Calculated properties

ordered CdSe₀.₅Te₀.₅ (#160), (0001) plane strained biaxially by -1.2%
functional: PET-OMat-S+D3(BJ) (machine-learned potential)
average volume per atom: 31.2 Å³/atom

InF (Pm-3m)
functional: MACE-MPA-0 (machine-learned potential)
average volume per atom: 19.7 Å³/atom

tetragonal calcium disilicide
functional: PET-MAD-S 1.6 (machine-learned potential)
average volume per atom: 20.5 Å³/atom
experiment: CaSi2 (P-3m1): volume 22.25 Å³/atom (diffraction)

γ-Si3N4 (Fd-3m), at 20 GPa
functional: PBEsol+D3(BJ)
average volume per atom: 7.7 Å³/atom
experiment: Si3N4 (P63/m) at ambient pressure: volume 10.39 Å³/atom (150 K, diffraction)

cobalt fluoride (#136)
functional: PBE
average volume per atom: 12.1 Å³/atom
experiment: volume 11.69 Å³/atom (diffraction)

vacancy-ordered double perovskite Cs2TeCl6 (Fm-3m), -1.5% uniaxial strain along [110]
functional: LDA
average volume per atom: 28.5 Å³/atom
experiment: unstrained Cs2TeCl6 (Fm-3m): volume 31.65 Å³/atom (diffraction)

ordered Zn₀.₅Hg₀.₅I₂ (#115), (001) plane strained biaxially by +1.2%
functional: PET-OMat-S+D3(BJ) (machine-learned potential)
average volume per atom: 38.1 Å³/atom

hcp Hf (P63/mmc)
functional: PBEsol
remark: doubtful
average volume per atom: 21.5 Å³/atom
experiment: volume 22.35 Å³/atom (diffraction)

zinc germanium nitride (#156)
functional: PBEsol
average volume per atom: 11.5 Å³/atom
experiment: ZnGeN2 (Pna21): volume 11.40 Å³/atom (diffraction)

ordered GaP₀.₅As₀.₅ (#156)
functional: PBE
average volume per atom: 22.2 Å³/atom

MoNbCN (#123)
functional: PBE
average volume per atom: 10.7 Å³/atom

Ba₂CuFe₂O₅ (#71)
functional: PBE+U
average volume per atom: 14.7 Å³/atom

HfSi5C6 (P3m1)
functional: r²SCAN+rVV10
average volume per atom: 11.2 Å³/atom

Mg₂Te₃O₈ (#15)
functional: MACE-MPA-0 (machine-learned potential)
average volume per atom: 15.2 Å³/atom

tin disulfide (#194)
functional: LDA
average volume per atom: 20.6 Å³/atom

HfTaC₂ (#166)
functional: PET-MAD-S 1.6 (machine-learned potential)
average volume per atom: 11.7 Å³/atom